## Cs₄TlCl₅ (I4), ε_[100] = -2.4%, uniaxial
DFT-LDA results
volume: 36.5 Å³/atom

## Ti₃TaCN₃ (P4/mmm)
HSE06 hybrid DFT results
volume: 9.8 Å³/atom

## ScCuS2 (R-3m)
N12 results
volume: 20.9 Å³/atom
experiment: ScCuS2 (P3m1): volume = 18.40 Å³/atom (diffraction)

## Hf3RuCN3 (Pm-3m)
r2SCAN meta-GGA results
volume: 11.5 Å³/atom

## cubic perovskite barium stannate
DFT (PBEsol) results
volume: 14.0 Å³/atom
experiment: volume = 13.87 Å³/atom (diffraction)

## YRhC2 (Amm2), -1% uniaxial strain along [010]
DFT (PBEsol) results
volume: 12.9 Å³/atom

## AuGeBi (P3m1)
BEEF-vdW results
volume: 25.1 Å³/atom

## magnesium orthovanadate (Cmce), ε_biax = +0.5% in the (100) plane
r2SCAN+rVV10 results
volume: 11.0 Å³/atom

## Mg₂CdZnO₄ (P4̄m2)
TM results
volume: 12.9 Å³/atom

## B₂CSe (I4̄2d)
MACE-MPA-0 (machine-learned potential) results
volume: 10.2 Å³/atom

## In₂Ga₃P₄Sb (R3m), ε_biax = -0.8% in the (0001) plane
HSE06 hybrid DFT results
volume: 23.9 Å³/atom

## V₆B₃C (Amm2)
DFT (PBEsol) results
volume: 9.4 Å³/atom

## NbAu3 (Pmmn)
PET-OMat-S (machine-learned potential) results
volume: 17.8 Å³/atom

## Ba₂Br₅ (Ibam)
PET-MAD-S 1.6 (machine-learned potential) results
volume: 32.9 Å³/atom

## ZrGa₂Al (I4̄m2)
SCAN results
volume: 17.1 Å³/atom

## BaCaMgTe₃ (Cmcm), ε_biax = -3% in the (100) plane
vdW-DF3-opt2 results
volume: 32.4 Å³/atom

## ScLa (P3̄m1)
r2SCAN-L results
volume: 30.6 Å³/atom

## AlGaSb₂ (R3m), 4/4 superlattice
r2SCAN meta-GGA results
volume: 29.2 Å³/atom

## Sr₂RuAlO₆ (Fm3̄m)
SCAN+rVV10 results
remark: not the ground state
volume: 11.3 Å³/atom

## zinc sulphide (R3m), ε_biax = +1.5% in the (0001) plane
DFT (PBEsol) results
volume: 19.6 Å³/atom
experiment: unstrained ZnS (16-layer polytype, P63mc): volume = 19.78 Å³/atom (diffraction)

## Ge₇S₅Se₂ (R3̄m)
PET-OMAD-S (machine-learned potential) results
volume: 19.7 Å³/atom

## YCuO₃ (R3̄c)
r2SCAN meta-GGA results
volume: 10.6 Å³/atom

## Cd₂Hg₂ZnS₅ (Imm2)
MS-PBEl results
remark: doubtful: the cell isn't fully relaxed
volume: 24.9 Å³/atom

## HfZrTiS₆ (P312)
HSE06+D3(BJ) results
volume: 20.2 Å³/atom